Simulation summary

face-centered cubic Co / DFT-PBE / bulk modulus: 220 GPa [measured: bulk modulus = 182 GPa (300 K)]
Cd2Hg3Se2Te3 (Cm) / MACE-MPA-0 (machine-learned potential) / bulk modulus: 36 GPa
Bi2Sb4Te9 (P-3m1) / PBE+D3(BJ) / bulk modulus: 39 GPa
EuSrAsI (R3m) / PET-OMat-S (machine-learned potential) / bulk modulus: 26 GPa
Ta3Nb (Fm-3m) / DFT (r2SCAN) / bulk modulus: 198 GPa
Al4PAs3 (Cm) / MACE-MPA-0 (machine-learned potential) / bulk modulus: 88 GPa
Ta2W2TiC5 (I4/mmm) / PET-MAD-S 1.6 (machine-learned potential) / bulk modulus: 293 GPa
Ge3ZnO4 (Cmmm) / MACE-MPA-0 (machine-learned potential) / bulk modulus: 159 GPa
TiHfNbC3 (P3m1) / PET-OMAD-S (machine-learned potential) / bulk modulus: 254 GPa
Cd2Zn2TeSe3 (R3m) / DFT (LDA) / bulk modulus: 57 GPa
In3GaN4 (P-43m) / GFN1-xTB (tight binding) / bulk modulus: 81 GPa
SnGe2N4 (I-42d) / MACE-MPA-0 (machine-learned potential) / bulk modulus: 164 GPa
Tl2VCS (P-6m2) / PET-OMat-S (machine-learned potential) / bulk modulus: 62 GPa
Zr3SnSi4S2O14 (Pm) / MACE-MPA-0 (machine-learned potential) / bulk modulus: 110 GPa
La2InGaO6 (R-3) / revPBE (remark: doubtful: the cell is unstable against strain in DFT) / bulk modulus: 122 GPa
K4Ag2SbAs (Amm2) / SevenNet-l3i5 (machine-learned potential) / bulk modulus: 16 GPa
Ni3Al4 (C2/m) / DFT-PBEsol / bulk modulus: 153 GPa
YTaO4 (P21) / DFT-PBE / bulk modulus: 157 GPa
CdZnSSe (P3m1) / PET-OMAD-S (machine-learned potential) / bulk modulus: 59 GPa
SiGe3N4O2 (P1) / MACE-MPA-0 (machine-learned potential) / bulk modulus: 95 GPa
SnPtS4 (C2/m) / DFT (LDA) / bulk modulus: 49 GPa
AlGaAs2 (P4/mmm) / GFN1-xTB (tight binding) / bulk modulus: 79 GPa
Cu2GaAlO4 (Pnnm) / SevenNet-0 (machine-learned potential) / bulk modulus: 163 GPa
ScInAl2O6 (R3) / SevenNet-l3i5 (machine-learned potential) / bulk modulus: 174 GPa
CuAu-ordered InGaSb2 (P-4m2) / PET-OMAD-S (machine-learned potential) / bulk modulus: 43 GPa
Zn2SO (P-4m2) / SevenNet-0 (machine-learned potential) / bulk modulus: 83 GPa
Y4Ga3AlN8 (Pm) / PET-MAD-S 1.6+D3(BJ) (machine-learned potential) / bulk modulus: 118 GPa
Li2MnCoAs2 (P-4m2) / PET-OMat-S (machine-learned potential) / bulk modulus: 61 GPa
Li2TaNbO6 (R3) / DFT-PBEsol / bulk modulus: 126 GPa
InGaSbBi (R3m) / PET-OMat-S (machine-learned potential) / bulk modulus: 35 GPa
Zr2SnSiO8 (P-1) / MACE-MPA-0 (machine-learned potential) / bulk modulus: 197 GPa
Cd3ZnSe4 (Cm) / PET-OMAD-S+D3(BJ) (machine-learned potential) / bulk modulus: 58 GPa